Calculated properties

- Rh₂IrH₂ (space group No. 139): r²SCAN calculated band gap 0.00 eV
- Na₂LiPS₄ (space group No. 121): GW (G0W0@r²SCAN) calculated band gap 4.32 eV
- Hg(SCN)₂ (space group No. 12): r²SCAN+rVV10 calculated band gap 2.58 eV
- Cs3Sc3Hf2S10 (space group Cm): HSE calculated band gap 2.61 eV
- BiGa₄AsTe₄ (space group No. 156): r²SCAN+D4 calculated band gap 0.16 eV
- HgHSO4 (space group P21/c): HSE06+D3 calculated band gap 4.66 eV
- La₆PtZn₂ (space group No. 189): GGA-PBEsol calculated band gap 0.00 eV
- CdZrBr6 (space group P-31c): HSE calculated band gap 3.57 eV
- RbTlI3Br (space group I4mm): r²SCAN calculated band gap 2.01 eV
- OsP₄ (space group No. 12): HSE calculated band gap 0.00 eV [experiment: OsP4 (r, CdP4 type, P21/c): band gap = 0.4 eV (powder, 300 to 500 K, thermal gap, twice the resistivity activation energy, resistivity vs temperature)]
- MgGa₂Br₈ (space group No. 119): HSE calculated band gap 3.91 eV
- alpha-GaPO4 (space group P3121): G0W0 with spin-orbit coupling calculated band gap 8.31 eV [experiment: band gap = 7.1 eV]
- Li₃MgNpO₆ (space group No. 5): r²SCAN calculated band gap 1.20 eV
- Rb₂Li₂GeO₄ (space group No. 2): HSE calculated band gap 5.23 eV
- Ho₂Ni₂BeB₆ (space group No. 65): r²SCAN (remark: 4f levels left out) calculated band gap 0.00 eV
- LiRaI₃ (space group No. 63): r²SCAN+rVV10 calculated band gap 3.69 eV
- Al5AsO9 (space group P-3): HSE calculated band gap 5.25 eV
- LiLaPo₂ (space group No. 166): r²SCAN+rVV10 calculated band gap 1.17 eV
- Na₂TiSe₂S (space group No. 15): HSE calculated band gap 1.62 eV
- Rb₂AgBiCl₆ (space group No. 225): HSE06+D3 calculated band gap 2.76 eV
- Li6BaPd2 (space group P6/mmm): r²SCAN calculated band gap 0.00 eV
- PtSi₃P₂ (space group No. 1): HSE calculated band gap 1.02 eV
- K₃BaMgSi (space group No. 129): GGA-PBEsol calculated band gap 0.00 eV
- Na₂C₂O₄ (space group No. 141): r²SCAN calculated band gap 4.87 eV